Calculated properties

Within LDA, the (11-20) surface of Hf3TiC4 (space group R-3m) (8.0 Å film) is found to have an electronic density of states near the Fermi level (within about 0.2 eV) of 0.415 states/eV per atom. CdGeSe3 (space group R3m) was studied in rVV10, where its lowest optical-branch frequency at the BZ center (negative for an imaginary mode) equals -32.53 1/cm. Within r2SCAN+rVV10, a neutral H_i center in InGaAlN3 (space group P3m1) (24-atom host supercell) is found to have a calculated largest spacing between adjacent energy levels near the Fermi level of 0.982 eV and a calculated E_gap (HOMO-LUMO) of 0.000 eV. A Ga_Co center in costibite cobalt sulfoantimonide (1/8 substitution) was studied in PBE (remark: doubtful: the average over energy may be far from the value at the Fermi level itself, and can even change the other way), where its electronic density of states near the Fermi level (within about 0.4 eV) equals 0.307 states/eV per atom. Experiment gives bulk CdCl2 (R-3m) a band gap of 6.4 eV (single crystal, near-normal-incidence reflectance). A two-dimensional (2D) nanosheet of cadmium dichloride (space group R-3m) (thickness 1 layer) was studied in HSE06, where its calculated direct band gap equals 5.436 eV. Within LDA, Nb3B2 (space group P4/mbm) is found to have an electronic density of states near the Fermi level (within about 0.2 eV) of 0.273 states/eV per atom. a LaCu2Si2(100) slab (space group I4/mmm) (film thickness 4.2 Å) was studied in PET-MAD-S 1.6 (machine-learned potential), where its surface energy γ equals 1.46 J m-2. a NaTl-type LiZn(111) slab (film thickness 14.0 Å) was studied in LDA (remark: doubtful: it includes the strain energy of another functional's geometry), where its surface energy γ equals 0.85 J m-2. A N_C center (site 1 of 5) in tin monocarbide (space group P3m1) (x_N = 6.67%) was studied in PBE (remark: doubtful: the moment doesn't fit the electron count, so bands are partly filled on this k-mesh), where its net spin magnetisation per cell equals 0.575 μ_B and its highest spin moment of any atom equals 0.044 μ_B. In experiments on Au (fcc, Fm-3m), the work function is 5.47 eV (single crystal, (001) face). Within r2SCAN, the (001) surface of Au (space group Im-3m) (11.6 Å film) is found to have a WF of 4.94 eV. a GaBP2(11-20) slab (space group R3m) (film thickness 7.0 Å) was studied in LDA, where its VBM depth below vacuum equals 5.57 eV. Within PBE+D3(BJ), a Si_N center in AlIn3NSb3 (space group R3m) (ε_biaxial = +1.2%, strain plane (0001) in the ordered-cell basis, doping level 1/4) (remark: doubtful: it includes the strain energy of another functional's geometry) is found to have an energy of substitution of -0.05 eV.